With HSE06+D3(BJ), we obtain for gallium phosphide a calculated direct gap E_g,dir of 2.573 eV. In the lab, GaP (F-43m) shows a smallest direct gap of 2.88 eV (0 K).
With DFT (PBEsol), we obtain for ordered Ga2Sn0.5Si0.5O5 in Amm2 an enthalpy of formation of -1.98 eV atom⁻¹.
Calculations on AlGa2N2P in P3m1 with MACE-MPA-0 (machine-learned potential) yield a lowest optical phonon frequency at Γ (imaginary shown as negative) of 57.75 1/cm.
With LAK, we obtain for rock-salt YSe in Fm-3m a V/N of 24.8 Å³ per atom. As measured, it has a volume of 23.19 Å³/atom (diffraction).
With DFT (PBE), we obtain for WGeSi in Cm (-1% biaxial strain in the (001) plane) a density of states within about 0.2 eV of the Fermi energy of 0.183 states/eV per atom, an E_strain of 4.375 meV per atom and a mean in-plane normal stress in the tension-positive convention of -4.795 GPa.
Calculations on the strontium lead hafnium oxide SrPbHf2O6 in Pmm2 with revTPSS (remark: doubtful: it includes the strain energy of another functional's geometry) yield an enthalpy of formation of -3.00 eV atom⁻¹.
Calculations on the tantalum niobium oxide TaNbO5 in Pm (+2% uniaxial strain along [001], other dimensions held) with DFT (PBE) yield a hole conductivity effective mass (directional harmonic mean) of 1.996 m_e.
With r²SCAN+D3(BJ), we obtain for ordered Ge0.25Si0.75O2 in P3 (at 1.5 GPa) a hole conductivity effective mass (directional harmonic mean) of 1.929 m_e.
With DFT (PBE), we obtain for RbScCuN2 in P-4m2 a total magnetic moment per atom of 0.13 μ_B/atom.
Calculations on B12PbSn in P4/mmm (at 3 GPa) with PW91 yield a calculated direct gap E_g,dir of 0.831 eV.
With DFT (PBE), we obtain for ordered PbZr0.5Ti0.5O3 in P4/mmm a V/N of 13.6 Å³ per atom.
With PET-OMat-S (machine-learned potential), we obtain for the cobalt nickel silicide Co4NiSi10 in R-3m a V/N of 12.9 Å³ per atom.